We ran revPBE on Ga8P5As3 (Pm) (+1.5% biaxial strain in the (100) plane) and found that its V/N is 23.2 Å3/atom.
When SnTi₂Ba₃O₉ (Pmm2, #25) (uniaxial [010] strain of +1.5%) is calculated with MACE-MPA-0 (machine-learned potential), the V/N is 13.9 Å3/atom.
We ran PET-MAD-S 1.6+D3(BJ) (machine-learned potential) on MoWS₂Se₂ (P3m1, #156) ((0001)-plane biaxial strain: +1.5%) and found that its V/N is 19.8 Å3/atom.
We ran DFT (LDA) on ZrTiTa2Si2 (Amm2) (at 6 GPa) and found that its V/N is 15.7 Å3/atom.
When chalcopyrite MgSiP₂ (uniaxial [001] strain of -0.8%) is calculated with MACE-MPA-0 (machine-learned potential), the V/N is 21.1 Å3/atom. In experiments on unstrained MgSiP2 (I-42d), the volume is 20.65 Å³/atom (diffraction).
When MoWSi₄ (P2, #3) ((100)-plane biaxial strain: +1.5%) is calculated with PET-OMat-S (machine-learned potential), the V/N is 13.9 Å3/atom.
When Zn₂SSe (R3m, #160) (uniaxial [0001] strain of +1.6%) is calculated with DFT-PBE, the V/N is 22.5 Å3/atom.
When magnetite (Fe₃O₄) ((001)-plane biaxial strain: +2.4%) is calculated with DFT-PBE (remark: not the ground state), the V/N is 11.2 Å3/atom. Measurements on unstrained Fe3O4 (Fd-3m) find a volume of 10.54 Å³/atom (12 K, diffraction).
When MnLi₆Cl₈ (Fm-3m, #225) is calculated with PET-OMat-S (machine-learned potential), the V/N is 18.5 Å3/atom.
We ran DFT (LDA) on MgPbCs₂Br₆ (Pmm2, #25) and found that its V/N is 34.1 Å3/atom.
When omega-phase Ti is calculated with DFT (LDA), the V/N is 15.9 Å3/atom. As measured, Ti (P63/mmc) has a volume of 17.66 Å³/atom (diffraction).
When Mn6FeNi7 (P4/mmm) is calculated with PET-OMat-S (machine-learned potential), the V/N is 12.2 Å3/atom.
We ran MACE-MPA-0+D3(BJ) (machine-learned potential) on MoWS₄ (P-6m2, #187) ((0001)-plane biaxial strain: +0.5%) and found that its V/N is 18.0 Å3/atom.
When NbBi2O6 (Pbca) is calculated with DFT-PBEsol, the V/N is 13.5 Å3/atom. Experimentally, it has a volume of 13.63 Å³/atom (295 K, diffraction).
When CdAg₂SiSe₄ (Fmm2, #42) is calculated with DFT-PBEsol, the V/N is 25.0 Å3/atom.
When Ni6BAs2 (P-62m) is calculated with DFT (LDA), the V/N is 10.4 Å3/atom.